{"compound": "NbMoO5", "space_group": "Amm2", "method": "DFT (PBE)", "remark": "doubtful", "magnetization M [Bohr magnetons per atom]": 0.09}
{"compound": "Ge2N2O", "space_group": "Cmc21", "system": "ε_biax = +0.5% in the (001) plane", "lab value": "Ge2N2O (Cmc21): a = 9.312, b = 5.755, c = 5.105 Å (time-of-flight neutron diffraction, on the paper's own axes)", "method": "DFT (PBEsol)", "unit cell dimension a [Å]": 9.392, "lattice constant b [Å]": 5.814, "c-axis lattice parameter [Å]": 5.124, "volumetric mass density [g/cm^3]": 4.493, "average nearest-neighbor distance [Å]": 1.793, "minimum first-shell coordination distance d_min of O [Å]": 1.770}
{"compound": "CsCu3O2", "space_group": "P-3m1", "lab value": "volume 21.65 Å³/atom (diffraction)", "method": "PBE+U", "V/N [Å3/atom]": 22.3}
{"compound": "TiNbO4", "space_group": "I-4m2", "system": "-1.6% uniaxial deformation along [110]", "method": "DFT (r2SCAN)", "D(E) averaged from about 0.2 eV below to about 0.2 eV above E_F [states/eV per atom]": 0.429, "spin polarisation of the electronic states near the Fermi level [%]": 79.02, "largest local spin magnetic moment μ_spin [Bohr magnetons]": 0.505, "energy relative to the unstrained structure [meV atom⁻¹]": 1.254, "uniaxial stress (+ tensile, − compressive) [GPa]": -1.905}
{"compound": "TiWO4", "space_group": "Cmmm", "system": "(001)-plane biaxial strain: +2.4%, cell clamped out of plane", "method": "DFT (PBE)", "D(E) averaged from about 0.2 eV below to about 0.2 eV above E_F [states/eV per atom]": 0.658, "mean biaxial stress (tension positive) [GPa]": 11.30}
{"compound": "K5LiSe3", "space_group": "P-62m", "system": "at p = 1 GPa", "method": "PET-MAD-S 1.6 (machine-learned potential)", "V/N [Å3/atom]": 32.4}
{"compound": "FeSe (iron selenide)", "space_group": "Cmme", "system": "at p = 1 GPa", "lab value": "FeSe (Cmme): a = 5.309, b = 5.331, c = 5.487 Å (50 K, neutron powder diffraction, on the paper's own axes); FeSe (P4/nmm) at ambient pressure: density 6.7 g/cm³ (300 K)", "method": "rev-vdW-DF2", "unit cell dimension a [Å]": 5.063, "lattice constant b [Å]": 5.159, "c-axis lattice parameter [Å]": 5.464, "volumetric mass density [g/cm^3]": 6.275, "average nearest-neighbor distance [Å]": 2.325, "minimum first-shell coordination distance d_min of Fe [Å]": 2.325}
{"compound": "IrPtNi2Si4", "space_group": "Pm", "method": "SevenNet-0 (machine-learned potential)", "G_H [GPa]": 45.55, "Young's modulus E in the Hill approximation [GPa]": 126.0}
{"compound": "Ti8CN7", "space_group": "Cmmm", "system": "+2% biaxial strain in the (001) plane", "method": "DFT (PBE)", "calculated VBM–CBM gap [eV]": 0.00}
{"compound": "ordered Zr1.5Ti0.5O3Se", "space_group": "Pm", "system": "at p = 6 GPa", "method": "DFT (LDA)", "V/N [Å3/atom]": 13.6}
{"compound": "ordered W0.25Mo0.75Se1.5Te0.5", "space_group": "P3m1", "method": "rev-vdW-DF2", "V/N [Å3/atom]": 21.7}
{"compound": "HfWO4", "space_group": "Cmmm", "method": "PET-OMAD-S (machine-learned potential)", "V/N [Å3/atom]": 11.8}